Computed values

## BaBiMg2Sb (P3m1, trigonal)
TM results
theoretical bandgap energy: 0.76 eV

## BeHgS2 (Pmc2_1, orthorhombic)
PET-OMat-S (machine-learned potential) results
enthalpy of formation: -0.54 eV per atom

## Ba2O6PbPt2Sr (Cm, monoclinic)
PBEsol results
softest optical mode frequency at q = 0 (negative if unstable): 33.66 cm-1

## AlGa2P3 (I-4m2, tetragonal), (001)-plane biaxial strain: +1.5%
DSH results
theoretical bandgap energy: 2.16 eV

## Co4PtTi (F-43m, cubic)
SCAN+rVV10 results
remark: doubtful
volume: 11.9 Å^3/atom

## HfNi2Si2 (I4/mmm), at 20 GPa
HSE06 results
theoretical bandgap energy: 0.00 eV

## As2Bi6La3Sb (C2/m, monoclinic), (010)-plane biaxial strain: -0.5%
PBEsol results
volume: 27.7 Å^3/atom

## As4HgSc4Se (R3m, rhombohedral), uniaxial [11-20] strain of +1.5%
HSE06 results
cell parameter along the c axis: 52.29 Å
crystallographic density Dx: 4.402 g/cm³
avg. NN distance rNN: 2.612 Å
minimum first-shell distance around Se: 2.571 Å
longest Se–X distance (X = first-shell neighbor): 2.755 Å
average strain perpendicular to the loading direction: -0.642 %

## AlCuS4Zn2 (I-42m, tetragonal)
LDA results
electron effective mass: 0.19 m_0

## NaLaVO4 (P4/nmm)
PBEsol results
remark: not the ground state
bulk modulus B0: 123 GPa

## AuF6Fe (R-3, rhombohedral)
PBE0 results
theoretical bandgap energy: 3.38 eV

## GeMg2O4 (Cmc2_1, orthorhombic)
r2SCAN results
volume: 9.4 Å^3/atom
observed: GeMg2O4 (Fd-3m): volume = 10.01 Å³/atom (diffraction)